Simulation summary

PBE predicts that a neutral In vacancy in spinel ZnIn2O4 (Fd-3m) (28-atom cell) has a mean outward relaxation of the nearest neighbours around the defect of 0.190 Å and a largest host-atom relaxation distance of 0.216 Å.
PBE gives B substituting for Al in gamma-TiAl (with 6.25% boron) a density of states N(E) averaged over approximately E_F ± 0.4 eV of 0.837 states/eV per atom.
HSE06@PBE predicts that a (110) slab of GeSiO4 (C2221) (15.2-Å-thick slab) has a calculated E_gap of 5.80 eV.
PBEsol gives the (11-20) surface of WC-type MoN (P-6m2) (7.1 Å film) a density of states N(E) averaged over approximately E_F ± 0.2 eV of 0.666 states/eV per atom.
PBE+D3(BJ) gives a two-dimensional crystal of InGaSSe (P3m1) (1 layer thick) a nearest-neighbor distance averaged over all atoms of 2.514 Å, a thickness d from the bottommost to the topmost atom of 5.051 Å and a cell parameter a of 3.799 Å.
r2SCAN predicts that I substituting for Se (site 2 of 3) in a sheet of W2Mo2S5Se3 (with 11.1% iodine) (remark: doubtful) has an electron affinity of 3.72 eV.
PBEsol gives the (11-20) surface of ilmenite NaSbO3 (R-3) (5.3 Å film) an ionisation energy of 6.80 eV.
Measurements on Fe (Im-3m) find an ordered moment of 2.2 μB (for Fe, by neutron scattering). r2SCAN predicts that ferrite (Fe) has a total magnetic moment per cell of 42.33 μ_B and a maximum spin magnetic moment on a single atom of 2.715 μ_B.
PBEsol predicts that As substituting for Te (site 2 of 2) in CsRbIn2Te4 (C2) (1 of 16 replaced) has a cell parameter a of 8.633 Å, a lattice constant b of 12.23 Å, a lattice constant c of 7.039 Å, an average of the 2 shortest interatomic distances from the doping site of 2.644 Å and a ΔV_atom/V_atom of -1.791 %.
PBEsol gives a (100) slab of WMoSi4 (C2/m) (11.7-Å-thick slab) a density of states N(E) averaged over approximately E_F ± 0.2 eV of 0.416 states/eV per atom.
r2SCAN predicts that In2AsP (P-4m2) has a calculated E_gap of 0.52 eV.
PBE0@PBE predicts that a (11-20) slab of BaMg2P2 (P-3m1) (6.6-Å-thick slab) has a calculated E_gap of 2.17 eV.